{"formula": "TiTaAl6", "sg": "Cmmm", "case": "-3% biaxial strain in the (010) plane", "xc": "DFT (PBE)", "theoretical bandgap energy [eV]": 0.00}
{"formula": "Cd4Mg2SeS5", "sg": "P3m1", "xc": "DFT (PBEsol)", "theoretical bandgap energy [eV]": 0.94}
{"formula": "tetragonal thallium indium telluride", "sg": "I4/mcm", "xc": "HSE06 hybrid DFT", "theoretical bandgap energy [eV]": 1.15, "experimental value": "band gap = 0.86 eV (indirect)"}
{"formula": "KAg2PS4", "sg": "I-42m", "case": "at 2 GPa", "xc": "HSE06@PBE", "theoretical bandgap energy [eV]": 2.27, "experimental value": "KAg2PS4 (I-42m) at ambient pressure: band gap = 2.92 eV (powder, optical absorption edge)"}
{"formula": "γ-phosphorus(V) nitride", "sg": "Imm2", "case": "at p = 2 GPa", "xc": "rev-vdW-DF2", "theoretical bandgap energy [eV]": 2.58, "experimental value": "P3N5 (amorphous): optical gap = 5.1 eV (film, approximate value)"}
{"formula": "IrNiCuAl", "sg": "P4mm", "xc": "DFT (PBE)", "theoretical bandgap energy [eV]": 0.00}
{"formula": "CsBaBr3", "sg": "Pnma", "xc": "r2SCAN meta-GGA", "theoretical bandgap energy [eV]": 5.06}
{"formula": "ZrTi2MoSi8", "sg": "C222", "case": "-3.6% strain along [001], no Poisson relaxation", "xc": "DFT (PBE)", "theoretical bandgap energy [eV]": 0.00}
{"formula": "TaNbCN", "sg": "P3m1", "case": "uniaxially strained by -2.4% along [0001]", "xc": "AM05", "theoretical bandgap energy [eV]": 0.00}
{"formula": "Sc2InAlN4", "sg": "Cm", "case": "at p = 5 GPa", "xc": "DFT (PBE)", "theoretical bandgap energy [eV]": 1.32}
{"formula": "antiperovskite Sr3SnO", "xc": "LAK", "theoretical bandgap energy [eV]": 0.00}
{"formula": "HgSnS2", "sg": "P-6m2", "xc": "DFT (PBE)", "remark": "doubtful: the gap is so narrow that the bands may be crossed or inverted", "theoretical bandgap energy [eV]": 0.07}
{"formula": "HfSn3S3Se5", "sg": "Pm", "case": "-0.75% biaxial strain in the (001) plane", "xc": "r2SCAN0", "remark": "doubtful: the step to a band edge, which was taken from another method's bands, may not hold here", "theoretical bandgap energy [eV]": 1.05}
{"formula": "cubic CaMoO3", "case": "at p = 3 GPa", "xc": "r2SCAN meta-GGA", "theoretical bandgap energy [eV]": 0.00}
{"formula": "titanium(IV) oxide", "sg": "Pnma", "xc": "r2SCANh", "theoretical bandgap energy [eV]": 4.27, "experimental value": "TiO2 (anatase, I41/amd): band gap = 3.2 eV"}
{"formula": "MnHgSeTe", "sg": "P3m1", "xc": "DFT (PBEsol)", "remark": "not the ground state", "theoretical bandgap energy [eV]": 0.00}
{"formula": "cadmium(II) selenide", "sg": "P6_3/mmc", "xc": "LDA (VWN)", "theoretical bandgap energy [eV]": 0.00, "experimental value": "CdSe (hexagonal (α)): band gap = 1.7 eV (direct)"}
{"formula": "CaHfAs2", "sg": "R-3m", "case": "under biaxial strain of +1% in the (0001) plane, other dimensions fixed", "xc": "rev-vdW-DF2", "theoretical bandgap energy [eV]": 0.00}
{"formula": "HgZn3O4", "sg": "P3m1", "xc": "PBE+U+D3(BJ)", "theoretical bandgap energy [eV]": 0.00}
{"formula": "cadmium indium selenide", "sg": "I-42m", "xc": "HSE06@PBE", "theoretical bandgap energy [eV]": 1.45, "experimental value": "CdIn2Se4 (phase not stated): band gap = 1.55 eV (298 K)"}
{"formula": "cadmium difluoride", "sg": "P6_222", "xc": "DFT (PBEsol)", "theoretical bandgap energy [eV]": 3.69, "experimental value": "CdF2 (cubic fluorite, Fm-3m): band gap = 8.0 eV"}
{"formula": "Pb2ScNbO6", "sg": "Amm2", "xc": "HSE06 hybrid DFT", "theoretical bandgap energy [eV]": 3.74, "experimental value": "Pb2ScNbO6 (alloy, Pm-3m): band gap = 3.2 eV (optical absorption edge)"}
{"formula": "3R-copper indium oxide", "xc": "HSEsol", "theoretical bandgap energy [eV]": 1.64}
{"formula": "Ta3NbC4", "sg": "Cmmm", "case": "-3% uniaxial strain along [010]", "xc": "rev-vdW-DF2", "theoretical bandgap energy [eV]": 0.00}
{"formula": "ScGaAl2Sb4", "sg": "P4/mmm", "xc": "rSCAN", "theoretical bandgap energy [eV]": 0.00}
{"formula": "NaAlNBr", "sg": "R3m", "xc": "DFT (PBE)", "theoretical bandgap energy [eV]": 0.00}
{"formula": "wurtzite magnesium telluride", "sg": "P6_3mc", "xc": "GW (G0W0@PBE)", "theoretical bandgap energy [eV]": 3.67, "experimental value": "band gap = 3.49 eV (β, wurtzite, direct)"}
{"formula": "c-boron nitride", "xc": "GW (G0W0@LDA)", "theoretical bandgap energy [eV]": 6.30, "experimental value": "band gap = 6.2 eV (zinc blende, soft x-ray emission spectroscopy)"}
{"formula": "Cd2SSe", "sg": "P-4m2", "xc": "LDA (VWN)", "theoretical bandgap energy [eV]": 0.56}
{"formula": "InGaN2", "sg": "P-4m2", "xc": "GW (G0W0@PBE)", "theoretical bandgap energy [eV]": 0.70, "experimental value": "In0.5Ga0.5N (alloy, wurtzite, P63mc): band gap = 1.75 eV (film, 295 K, optical absorption)"}
{"formula": "Pb3CdTaP4", "sg": "P-43m", "case": "at p = 8 GPa", "xc": "r2SCAN meta-GGA", "theoretical bandgap energy [eV]": 0.00}
{"formula": "BeZnSeTe", "sg": "Pmm2", "case": "biaxial ε_∥ = +3.6%, (100) plane", "xc": "GW (G0W0@PBE)", "theoretical bandgap energy [eV]": 1.98}